Computed values

1. monoclinic ZrVSe₄ in Pc: DFT-PBEsol volume 21.2 Å³ per atom
2. tetragonal Cr₃SnP in P4̄2₁m: MACE-MPA-0 (machine-learned potential) volume 15.4 Å³ per atom
3. GeSiO4 in C2, at 6 GPa: rigid-ion Morse (force field) volume 13.7 Å³ per atom
4. face-centered cubic gold: DFT-PBE volume 17.9 Å³ per atom; vs measured: volume = 16.96 Å³/atom (diffraction)
5. HgZnS2 in P3m1: PET-OMAD-S (machine-learned potential) volume 22.1 Å³ per atom
6. monoclinic TaNb₂AsO₁₀ in Pm, external pressure of 12 GPa: DFT-r2SCAN volume 12.5 Å³ per atom
7. tetragonal In₆AlAs₇ in I4̄m2: DFT (LDA) volume 26.7 Å³ per atom
8. orthorhombic Fe₄Co₃Ni in Cmmm, +0.75% strain applied along the [010] axis: DFT-PBE volume 11.5 Å³ per atom